{"compound": "beta-BiF3", "method": "HSE06", "mean atomic volume [Å^3/atom]": 14.6, "lab value": "BiF3 (Fm-3m): volume 12.10 Å³/atom (295 K, diffraction)"}